We ran DFT-LDA on Na2WO4 (Fd-3m) and found that its V/N is 12.8 Å3/atom. In the lab, Na2WO4 (Fd-3m) shows a volume of 13.59 Å³/atom (298 K, diffraction).